DFT results

Formula & Symmetry & Case & Functional & Remark & Ionisation energy [eV] & experimental value \\
\hline
tolbachite (CuCl$_2$) & - & nanosheet, 2L & r²SCAN+D3(BJ) & - & 7.09 & - \\
wurtzite CdTe (10-10) & P6$_3$mc, No. 186 & 7.9 Å thick film & DFT (PBEsol) & - & 5.30 & CdTe (F-43m): ionisation energy = 5.9 eV (sum of gap and electron affinity) \\
GeSi$_2$ (001) & C2/c, No. 15 & 9.7 Å slab, dangling bonds saturated with H & AM05 & - & 4.39 & - \\
antifluorite K$_2$O (110) & - & 6.7 Å thick film & DFT (PBEsol) & - & 2.56 & - \\
copper indium aluminum oxide Cu$_2$InAlO$_4$ & P-3m1, No. 164 & (11-20) surface plane, 7.7 Å thick film & PBE+D3 & - & 4.40 & - \\
indium aluminum antimonide InAlSb$_2$ & I-42d, No. 122 & (110) surface plane, 4.5 Å thick film & HSE06@PBE & - & 5.25 & - \\
cubic InN (110) & - & 7.1 Å thick film & DFT (PBE) & - & 5.26 & - \\
BiSbSeTe$_2$ & R3m, No. 160 & nanosheet, layer number N = 1 & DFT-LDA & doubtful & 5.15 & - \\
cadmium arsenide CdAs & Pbca, No. 61 & (001) surface plane, 12.3 Å thick film & DFT (PBE) & - & 4.48 & - \\
Ge$_3$N$_4$ & - & thin film exposing the (0001) face, approximately 8 Å thick, with As on the outermost N sites & DFT-LDA & - & 5.77 & - \\
GeSiN$_2$O (010) & Cm, No. 8 & 6.0 Å thick film & HSE06 hybrid DFT & - & 7.49 & - \\
barium lead tin sulfide BaPbSn$_2$S$_4$ & C2/m, No. 12 & (010) surface plane, 6.3 Å thick film & DFT (PBEsol) & - & 3.90 & - \\
periclase (MgO) & - & (001) surface plane, 8.4 Å thick film & vdW-DF-cx & - & 5.07 & MgO (Fm-3m): ionisation energy = 9.1 eV (UPS) \\
Zn$_2$SSe (010) & Pmc2$_1$, No. 26 & 20.5 Å thick film & HSE06@PBE & - & 6.42 & - \\
β-Ag$_2$Te (001) & P2$_1$/c, No. 14 & 15.2 Å thick film & r2SCAN meta-GGA & - & 4.35 & - \\
monoclinic LaTaO4 & P21/c & (001) surface, 3.8 Å film & DFT (PBEsol) & - & 5.83 & - \\
Ga5As4Sb & R3m & (11-20) surface, 6.2 Å film & DFT (PBE) & - & 4.92 & - \\
SiO2 & Cc & (010) surface, 13.1 Å film & HSE06@PBE & - & 7.71 & SiO2 (amorphous): ionisation energy = 9.4 eV \\
Ga2PAs & P3m1 & (11-20) surface, 5.9 Å film & HSE06@PBE & - & 5.84 & - \\
TiSnSe4 & Imma & (110) surface, 10.4 Å film & DFT (PBE) & - & 5.68 & - \\
zinc tungsten oxide ZnWO$_4$ & C2/c, No. 15 & nanosheet, layer number N = 1 & HSE06@PBE & - & 8.98 & - \\
zinc-blende GaAs & F-43m & (110) surface, 14.2 Å film & DFT-LDA & - & 4.95 & ionisation energy = 5.56 eV (single crystal, (110) face, cleaved surface, photoelectric yield) \\
PbS & - & (001) film, about 15 Å thick, with Sn for the outermost Pb & DFT (PBE) & - & 4.41 & - \\
LaSi2TaO8 & I-4m2 & (100) surface, 10.3 Å film & DFT (PBE) & - & 7.03 & - \\
Bi2SSe2 & R-3m & sheet, 3 layers & r²SCAN+rVV10 & - & 5.71 & - \\
cassiterite (SnO$_2$) & - & (100) surface plane, 9.5 Å thick film & HSE06@PBE & - & 9.33 & SnO2 (rutile, P42/mnm): ionisation energy = 8.5 eV \\
bismuth gallium tantalum selenide BiGaTa$_2$Se$_8$ & P2, No. 3 & nanosheet, layer number N = 1 & optB88-vdW & - & 5.86 & - \\
open-framework Si (Si24) & Cmcm & (001) surface, 6.3 Å film, hydrogen-capped & r2SCAN meta-GGA & - & 4.64 & - \\
TiGe$_2$O$_6$ (001) & C2, No. 5 & 17.3 Å thick film & HSE06 hybrid DFT & - & 9.42 & - \\
α-GeTe (11-20) & - & 8.3 Å thick film & HSE06@PBE & - & 4.75 & - \\
SnSSe & P6$_3$mc, No. 186 & nanosheet, 4L & PBE+D3(BJ) & doubtful & 6.34 & - \\
α-quartz GeO2 & P3121 & (0001) surface, 9.4 Å film & DFT (PBEsol) & - & 8.09 & - \\